Computed values

Calculations on GeFe2O4 (Fd-3m) with DFT (PBEsol) yield a near-Fermi-level density of states (DOS, window half-width ≈ 0.4 eV) of 0.459 states/eV per atom, a spin polarization P close to the Fermi level of -98.92 % and a largest local spin magnetic moment μ_spin of 3.560 μB. In the lab, it shows an ordered moment of 3 μB (for Fe, give or take 0.1, in a non-coplanar order with six propagation vectors, by neutron diffraction, on a single crystal).
With DFT-LDA, we obtain for VW2MoSe8 (P3m1) a near-Fermi-level density of states (DOS, window half-width ≈ 0.4 eV) of 0.239 states/eV per atom and a largest local spin magnetic moment μ_spin of 0.052 μB.
With DFT (PBE), we obtain for W2Mo2GeSi7 (P4mm) a near-Fermi-level density of states (DOS, window half-width ≈ 0.4 eV) of 0.141 states/eV per atom.
Calculations on NbSn2 (Fddd) (+2.4% uniaxial strain along [001], other dimensions held) with DFT (r2SCAN) yield a near-Fermi-level density of states (DOS, window half-width ≈ 0.4 eV) of 0.493 states/eV per atom.
With DFT (PBEsol), we obtain for TaSiCSn (P3m1) a near-Fermi-level density of states (DOS, window half-width ≈ 0.4 eV) of 0.708 states/eV per atom.
Calculations on Au2CuSn3 (P63/mcm) ((0001) in-plane biaxial strain of +2%) with DFT (PBEsol) yield a near-Fermi-level density of states (DOS, window half-width ≈ 0.4 eV) of 0.367 states/eV per atom, an E_strain of 8.291 meV per atom and a mean in-plane stress σ∥ (positive = tensile) of 3.206 GPa.
With GFN1-xTB (tight binding), we obtain for Mo6PbS8 (R-3) a near-Fermi-level density of states (DOS, window half-width ≈ 0.4 eV) of 0.619 states/eV per atom.
With DFT (r2SCAN), we obtain for MnP-type PtSi a near-Fermi-level density of states (DOS, window half-width ≈ 0.4 eV) of 0.226 states/eV per atom.
With DFT (PBEsol), we obtain for Ta2NbC3 (C2/m) (Immm site ordering) a near-Fermi-level density of states (DOS, window half-width ≈ 0.4 eV) of 0.333 states/eV per atom.
With DFT (PBE), we obtain for La3Ti2AlO9 (P-3m1) (+3% shear, axes [0001] and [11-20]) a near-Fermi-level density of states (DOS, window half-width ≈ 0.4 eV) of 0.384 states/eV per atom, a spin polarization P close to the Fermi level of 11.86 %, a largest local spin magnetic moment μ_spin of 0.304 μB, an E_strain of 2.566 meV per atom and a shear component of the stress tensor of 2.300 GPa.
With LDA+U, we obtain for V2MoO6 (P42/mnm) a near-Fermi-level density of states (DOS, window half-width ≈ 0.4 eV) of 0.332 states/eV per atom, a spin polarization P close to the Fermi level of -5.18 % and a largest local spin magnetic moment μ_spin of 1.108 μB.
With DFT-LDA, we obtain for Zr2TiMoSe8 (P2/m) (uniaxial [010] strain of -4.5%) (remark: doubtful: the average over energy may be far from the value at the Fermi level itself, and can even change the other way) a near-Fermi-level density of states (DOS, window half-width ≈ 0.4 eV) of 0.476 states/eV per atom.
With DFT (PBE), we obtain for Na2Pd3Ni3Ge4 (P6/mmm) a near-Fermi-level density of states (DOS, window half-width ≈ 0.4 eV) of 0.387 states/eV per atom.
With optB88-vdW, we obtain for Cs2AgSbBr6 (P4/mmm) (P4/mmm configuration, 33% heteroatomic pairs) a near-Fermi-level density of states (DOS, window half-width ≈ 0.4 eV) of 0.119 states/eV per atom.
With DFT (PBE), we obtain for CoCu (P-3m1) a near-Fermi-level density of states (DOS, window half-width ≈ 0.4 eV) of 0.710 states/eV per atom, a spin polarization P close to the Fermi level of -51.33 %, a largest local spin magnetic moment μ_spin of 1.616 μB and an energy difference ΔE with respect to the P63/mmc ordered configuration of -79.73 meV per atom.
With rev-vdW-DF2, we obtain for FeTe (Cmme) (-2.4% biaxial strain in the (001) plane) a near-Fermi-level density of states (DOS, window half-width ≈ 0.4 eV) of 0.845 states/eV per atom, a largest local spin magnetic moment μ_spin of 1.737 μB, an E_strain of 8.993 meV per atom and a mean in-plane stress σ∥ (positive = tensile) of -2.792 GPa. In experiments on unstrained FeTe (P4/nmm), the ordered moment is 2 μB (for Fe, approximate, slightly off-stoichiometric).
With DFT (PBEsol), we obtain for VRuS4 (P21/c) (at 5 GPa) a near-Fermi-level density of states (DOS, window half-width ≈ 0.4 eV) of 0.312 states/eV per atom, a spin polarization P close to the Fermi level of 7.99 % and a largest local spin magnetic moment μ_spin of 2.112 μB.
With DFT-LDA, we obtain for CoNi4Si10 (R-3m) ((0001) in-plane biaxial strain of +1.2%) a near-Fermi-level density of states (DOS, window half-width ≈ 0.4 eV) of 0.235 states/eV per atom, an E_strain of 3.857 meV per atom and a mean in-plane stress σ∥ (positive = tensile) of 4.006 GPa.
With DFT (PBEsol), we obtain for HfVO4 (Pc) (+2% biaxial strain in the (001) plane) a near-Fermi-level density of states (DOS, window half-width ≈ 0.4 eV) of 0.361 states/eV per atom, a spin polarization P close to the Fermi level of 97.93 %, a largest local spin magnetic moment μ_spin of 0.773 μB, an E_strain of 8.850 meV per atom and a mean in-plane stress σ∥ (positive = tensile) of 6.952 GPa.
Calculations on RbTe2Se6 (R-3m) (at 1 GPa) with rev-vdW-DF2 yield a near-Fermi-level density of states (DOS, window half-width ≈ 0.4 eV) of 0.611 states/eV per atom.
Calculations on La2Ni5Cu5 (Amm2) with optB88-vdW yield a near-Fermi-level density of states (DOS, window half-width ≈ 0.4 eV) of 0.548 states/eV per atom.
With DFT (PBEsol), we obtain for orthorhombic TiNiSi (Pnma) a near-Fermi-level density of states (DOS, window half-width ≈ 0.4 eV) of 0.528 states/eV per atom.
Calculations on InAl5N3As3 (P3m1) with r2SCAN+D3(BJ) yield a near-Fermi-level density of states (DOS, window half-width ≈ 0.4 eV) of 0.169 states/eV per atom.
With PBE+D3(BJ), we obtain for InCuO (P-42m) a near-Fermi-level density of states (DOS, window half-width ≈ 0.4 eV) of 0.390 states/eV per atom.